DFT results

orthorhombic MgHgH3F [Amm2] by DFT (PBEsol) → lattice constant a 3.072 Å, lattice constant b 6.513 Å, lattice constant c 7.130 Å, density 5.748 g/cm³, mean distance to the nearest neighbour 1.895 Å, shortest distance from H to its first shell of neighbours 1.791 Å
tetragonal ordered W0.5Mo0.5O3 [P4/mmm] by SevenNet-0 (machine-learned potential) → shear modulus (Hill average) 109.8 GPa, Young's modulus (Hill average) 281.6 GPa, elastic constant C11 559.6 GPa, elastic constant C12 46.54 GPa, elastic constant C13 43.71 GPa, elastic constant C33 552.3 GPa
orthorhombic Nd2MnO4 [Fmmm] by DFT (r2SCAN) → largest spin moment on one atom 3.135 μB
double perovskite La2CrFeO6 [R-3] by hybrid DFT (HSE06) → calculated band gap 2.64 eV
hexagonal Li8FeO5F [P63] by DFT (r2SCAN) → largest spin moment on one atom 3.960 μB
ilmenite CdTiO3 [R-3], -1% biaxial strain in the (0001) plane by GLLB-SC → calculated smallest direct gap 5.279 eV [measured: CdTiO3 (R-3): band gap = 3.98 eV (film, 125.07 nm, UV-Vis transmission)]
trigonal ordered W0.5Mo0.5Al5 [P312] by PET-MAD-S 1.6 (machine-learned potential) (remark: without LO-TO splitting) → highest zone-center phonon frequency 405 cm⁻¹
monoclinic SiS2 [P21/c] by PBE+D3(BJ) → volume 22.3 Å³ per atom [measured: SiS2 (I-42d): volume = 21.34 Å³/atom (diffraction)]
rhombohedral Li2SbNbO6 [R3] by DFT (r2SCAN) → volume 10.4 Å³ per atom
hexagonal Ni6AuHg [P-6m2], under biaxial strain of +0.75% in the (11-20) plane by DFT (PBEsol) → density of states within about 0.2 eV of the Fermi level 1.418 states/eV per atom, spin polarisation near the Fermi level -65.76 %, largest spin moment on one atom 0.416 μB, energy relative to the unstrained cell 1.062 meV/atom, mean in-plane stress, positive in tension 1.995 GPa
SnS2, sheet by PW91 → ionization potential 6.87 eV
AlBN2 [P3m1] by DFT (PBEsol) → volume 8.2 Å³ per atom